* Ba3SrZr2O8 [Amm2], -1.5% uniaxial strain along [001]: r²SCAN mean atomic volume 16 Å3/atom
* tantalum(V) oxide [Cmmm], -1% uniaxial strain along [010]: PBE mean atomic volume 14 Å3/atom; vs measured: unstrained Ta2O5 (Pmmm): volume = 12.73 Å³/atom (diffraction)
* CdSiMoO<sub>6</sub> [P312]: vdW-DF-C09 mean atomic volume 11 Å3/atom
* FeCoPtNi [Pmmm]: PBE mean atomic volume 12 Å3/atom
* Zr2Ti2Si3Ge [Pm], -1.2% biaxial strain in the (100) plane: PET-OMat-S (machine-learned potential) mean atomic volume 17 Å3/atom
* Ba<sub>3</sub>PBi [P-6m2]: PET-OMat-S (machine-learned potential) mean atomic volume 50 Å3/atom
* In<sub>6</sub>P<sub>3</sub>As<sub>2</sub>Sb [P-4m2], -2.4% uniaxial strain along [110]: PET-OMAD-S (machine-learned potential) mean atomic volume 28 Å3/atom
* rock-salt tin monoarsenide [Fm-3m]: PBEsol mean atomic volume 24 Å3/atom
* HfZr<sub>2</sub>TiN<sub>4</sub> [P2/m], +2.4% biaxial strain in the (001) plane: PET-OMAD-S (machine-learned potential) mean atomic volume 11 Å3/atom
* Tl6Ti2VF18 [P-3m1]: PBE+U mean atomic volume 20 Å3/atom
* Au<sub>5</sub>Sn [R32]: PET-OMAD-S (machine-learned potential) mean atomic volume 18 Å3/atom; vs measured: volume = 17.88 Å³/atom (diffraction)
* In2Ga2P3As [R3m], -3% biaxial strain in the (0001) plane: GFN1-xTB (tight binding) mean atomic volume 23 Å3/atom